BEEF-vdW run on Ag₂GeSSe₂ (space group Cmc2₁) finished: volume = 26.0 Å³/atom
PBEsol run on InGeP (space group P3m1), +0.75% biaxial strain in the (0001) plane finished: volume = 24.9 Å³/atom
r²SCAN+D3(BJ) run on SbSeCl (space group P6₃mc) finished: volume = 28.0 Å³/atom
r²SCAN run on Ta2SiGe (space group Pmmm) finished: volume = 16.2 Å³/atom
r²SCAN run on CSi5 (space group C222) finished: volume = 16.3 Å³/atom
SevenNet-l3i5 (machine-learned potential) run on Cr3Si-type PtV₃, at 1.5 GPa finished: volume = 13.9 Å³/atom; vs measured: PtV3 (Pm-3n) at ambient pressure: volume = 13.95 Å³/atom (diffraction)
r²SCAN run on TiZrSr₂O₆ (space group Fm3̄m) finished: volume = 13.0 Å³/atom
PET-MAD-S 1.6 (machine-learned potential) run on InGaMgSe₂STe (space group P1) finished: volume = 27.9 Å³/atom